- WMoSSe3 (space group No. 156), -1.6% [11-20] uniaxial strain: PBE+D3(BJ) cell volume per atom 19.0 Å3/atom
- In3Ga3NAs5 (space group Pm), -1.6% uniaxial strain along [001]: PBEsol cell volume per atom 22.8 Å3/atom
- GaP, under an applied pressure of 4 GPa: PET-OMat-S+D3(BJ) (machine-learned potential) cell volume per atom 19.3 Å3/atom; vs lab value: GaP (F-43m) at ambient pressure: volume 20.24 Å³/atom (diffraction)
- Mo4Se5S3 (space group No. 8), -0.5% [010] uniaxial strain: r2SCAN+D3(BJ) cell volume per atom 19.5 Å3/atom
- EuOs4Bi12 (space group No. 204): PBE+U cell volume per atom 28.1 Å3/atom
- NaAgClI (space group No. 123): PBEsol cell volume per atom 25.7 Å3/atom
- Co3PtNi3 (space group No. 160), +1% [0001] uniaxial strain: EAM (force field) cell volume per atom 11.6 Å3/atom
- zinc-blende CdTe (space group F-43m): PBE cell volume per atom 36.2 Å3/atom; vs lab value: volume 34.01 Å³/atom (diffraction)
- LaAg2 (space group No. 191): WC cell volume per atom 23.4 Å3/atom
- KY2AgO4 (space group No. 12), -0.8% (010) biaxial strain: PET-MAD-S 1.6 (machine-learned potential) cell volume per atom 15.0 Å3/atom
- AgCuNiBi (space group No. 216): PBEsol cell volume per atom 16.6 Å3/atom
- Ge3SiO8 (space group No. 12): PBE cell volume per atom 9.3 Å3/atom
- CuZnO2 (space group No. 156): PBEsol cell volume per atom 11.5 Å3/atom
- Ga3SbAs2 (space group P3m1): PET-MAD-S 1.6 (machine-learned potential) cell volume per atom 24.8 Å3/atom
- InAlO3 (space group No. 160): MACE-MPA-0 (machine-learned potential) cell volume per atom 11.2 Å3/atom
- Mn3NiN (space group No. 221), +1.5% [001] uniaxial strain: SevenNet-l3i5 (machine-learned potential) cell volume per atom 11.3 Å3/atom; vs lab value: unstrained Mn3NiN (Pm-3m): volume 11.74 Å³/atom (diffraction)
- Hf3S4Se2 (space group No. 8): PBE+D3(BJ) cell volume per atom 22.5 Å3/atom
- Ti2GaAl (space group Cmmm): PET-OMat-S (machine-learned potential) cell volume per atom 16.0 Å3/atom
- VNbTe5 (space group No. 38): PBE cell volume per atom 35.1 Å3/atom
- Ba2ZrTiO6 (space group No. 225), initially R3m: rigid-ion Morse (force field) cell volume per atom 13.7 Å3/atom
- Pb4Cd4S7Se (space group Cm), +2.4% uniaxial strain along [001]: PET-MAD-S 1.6 (machine-learned potential) cell volume per atom 29.4 Å3/atom
- SrYIr4C4 (space group No. 22): PET-MAD-S 1.6 (machine-learned potential) cell volume per atom 14.4 Å3/atom
- Sn2Ge2SSe3 (space group Pm), at 4.5 GPa: r2SCAN+rVV10 cell volume per atom 22.3 Å3/atom
- NaGaTe2 (space group R3m): optB88-vdW cell volume per atom 33.1 Å3/atom
- Sr6Ru2ZnO12 (space group No. 12), +1.5% (001) biaxial strain: PBE cell volume per atom 14.4 Å3/atom
- K2SrNiN6O12 (space group No. 202), under an applied pressure of 1.5 GPa: MACE-MPA-0 (machine-learned potential) cell volume per atom 13.4 Å3/atom; vs lab value: K2SrNiN6O12 (Fm-3) at ambient pressure: volume 13.18 Å³/atom (diffraction)
- GeSc2Se2Te2 (space group Imm2): PET-OMAD-S (machine-learned potential) cell volume per atom 25.4 Å3/atom
- Al3Ga4As7 (space group R3m): GFN1-xTB (tight binding) cell volume per atom 23.0 Å3/atom
- NbP (space group P63/mmc): rev-vdW-DF2 cell volume per atom 19.4 Å3/atom
- Hf2ZrGeO8 (space group Amm2): MACE-MPA-0 (machine-learned potential) cell volume per atom 11.3 Å3/atom
- KLaHf2O6 (space group Pmm2): SevenNet-0 (machine-learned potential) cell volume per atom 14.1 Å3/atom
- BeBrCl (space group No. 55): LDA cell volume per atom 22.4 Å3/atom